First-principles data

We ran SCAN on ordered Hf3.5Zr0.5CN [Pmm2, no. 25] and found that its DOS near EF (about ±0.4 eV) is 0.474 states/eV per atom.
We ran PET-MAD-S 1.6+D3(BJ) (machine-learned potential) on NaH2I [P2_1/m, no. 11] (remark: doubtful) and found that its volume per atom is 23.0 Å³/atom.
We ran PBEsol on AgInBi [R3m, no. 160] and found that its volume per atom is 24.3 Å³/atom.
We ran r2SCAN on Mg4GaPb [P4/mmm, no. 123] and found that its DOS near EF (about ±0.4 eV) is 0.337 states/eV per atom.
We ran HISS on PdAuSn6 [R-3, no. 148] (on the lattice of NiAuSn6) and found that its DOS near EF (about ±0.2 eV) is 0.264 states/eV per atom.
When Cr3S4 [R-3, no. 148] (at 2 GPa) is calculated with mBEEF, the volume per atom is 15.8 Å³/atom. As measured, Cr3S4 (C2/m) at ambient pressure has a volume of 15.71 Å³/atom (diffraction).
When LiTlTiF6 [P312, no. 149] (+3% biaxial strain in the (0001) plane, other dimensions held) is calculated with LDA, the calculated bandgap energy is 3.84 eV.
When Ta3TeSe5 [Cm, no. 8] is calculated with HSE06+D3(BJ), the calculated bandgap energy is 0.00 eV.
When TiNb3C4 [Pmm2] is calculated with r2SCAN+D3(BJ)-ATM, the DOS near EF (about ±0.2 eV) is 0.436 states/eV per atom.
When Ga3AlAs4 [Cm] is calculated with SevenNet-0+D3(BJ) (machine-learned potential), the volume per atom is 22.9 Å³/atom.
We ran r2SCAN on CrCo7 [P-6m2] (remark: doubtful) and found that its DOS near EF (about ±0.2 eV) is 0.763 states/eV per atom, its spin polarisation near the Fermi level is -62.73 %, its VRH shear modulus G is 87.72 GPa, its Young's modulus (Voigt–Reuss–Hill average) is 208.8 GPa, its C11 is 336.4 GPa and its C12 is 198.8 GPa.
When ZnN6 [C2, no. 5] (-2% biaxial strain in the (001) plane) is calculated with PET-MAD-S 1.6+D3(BJ) (machine-learned potential), the volume per atom is 13.5 Å³/atom.
We ran MACE-MPA-0 (machine-learned potential) on Zr4NbN4 [I4/m] (on the lattice of Ti4NbN4) and found that its C44 is 119.2 GPa, its Voigt-Reuss-Hill Poisson ratio ν_VRH is 0.346, its polycrystalline longitudinal sound velocity is 9.135 km s⁻¹, its polycrystalline shear wave velocity is 4.428 km s⁻¹ and its Debye characteristic temperature from elastic data is 670.1 K.
When MoReS2Te2 [Cm] (+1.2% shear strain between [001] and [010]) is calculated with r2SCAN+D3(BJ), the DOS near EF (about ±0.4 eV) is 0.235 states/eV per atom, the E_strained − E_unstrained is 0.630 meV atom⁻¹ and the stress in shear is 0.782 GPa.
We ran rVV10 on C2H8N4O3 [P2_1/c, no. 14] (at 1.5 GPa) and found that its frequency of the lowest Γ-point optical mode (negative values denote imaginary frequencies) is 60.95 1/cm.
When Mn3Sn2 [Pnma, no. 62] (-2.25% biaxial strain in the (001) plane) is calculated with PBEsol, the longest Sn–neighbour distance in the first coordination sphere is 3.123 Å and the lattice strain perpendicular to the (001) planes is 1.647 %.
When CdAlCl5 [Immm, no. 71] is calculated with r2SCAN, the volume per atom is 24.8 Å³/atom.
When NiFeCo6 [Cmmm, no. 65] is calculated with PBEsol, the volume per atom is 10.5 Å³/atom.
When InGa2 [I4/mmm] (+3% uniaxial strain along [100]) is calculated with HSEsol (remark: doubtful: differences from other cells or methods may come from unequal k-meshes, smearings or other settings), the volume per atom is 20.2 Å³/atom.
We ran r2SCAN on Y4Ag2ZnGa [R-3m, no. 166] (+3.38% shear strain between [1-100] and [11-20]) and found that its calculated bandgap energy is 0.00 eV.
When C6H8N2O2 [P21/c] (+1% biaxial strain in the (010) plane) is calculated with r2SCAN+D3(BJ), the volume per atom is 8.6 Å³/atom. Measurements on unstrained C6H8N2O2 (P21/c) find a volume of 8.64 Å³/atom (173 K, diffraction).
When In2Ga3N4Sb [R3m, no. 160] is calculated with PET-OMat-S (machine-learned potential), the volume per atom is 16.8 Å³/atom.
When Pb4CdS3Se2 [R3m] is calculated with PET-MAD-S 1.6 (machine-learned potential), the volume per atom is 26.4 Å³/atom.
When ordered TlAgSe0.5S0.5 [Ima2, no. 46] is calculated with MACE-MPA-0 (machine-learned potential), the max. Γ phonon freq. (computed cell) is 186.6 1/cm and the ΔE relative to the P4mm configuration is 1.433 meV atom⁻¹.